Q: What does GGA-PBEsol give for Fe1 Ga2 Si1 (P63/mmc) (-3.6% isotropic strain within the (0001) plane)?
A: The lowest optical phonon at the zone centre (negative if imaginary) is 109.4 cm⁻¹.

Task: estimate the GGA-PBEsol result for Ga1 Hf1 Ir1 Mg1 (F-43m).
Answer: lowest optical phonon at the zone centre (negative if imaginary) 97.41 cm⁻¹

Q: What does HSE give for Pt2GeSi (Pmn21) (on the lattice of Ni2GeSi)?
A: The calculated band gap is 0.00 eV.

Q: What does GGA-PBEsol give for Al5 Ga1 Sb6 (C222)?
A: The calculated smallest direct gap is 0.926 eV.

Task: estimate the HSE result for Hg3 S1 Te3 Zn1 (R3m).
Answer: calculated band gap 0.51 eV

Task: estimate the TM result for Al1 As1 Ga2 P2 (P-3m1) (lattice parameters set to In2AlP2As values).
Answer: density of states within about 0.2 eV of the Fermi level 0.469 states/eV per atom

Q: What does GGA-PBEsol give for Ga1 Ge2 Mn2 Zn1 (Cmcm)?
A: The volume is 14.3 Å³ per atom.

Task: estimate the GGA-PBEsol result for alpha-cristobalite germanium dioxide (+1% isotropic strain within the (110) plane).
Answer: static dielectric constant 5.7
Experimentally, unstrained GeO2 (P42/mnm) has a static permittivity of 14.5 (single crystal, in the basal plane, infrared reflectance).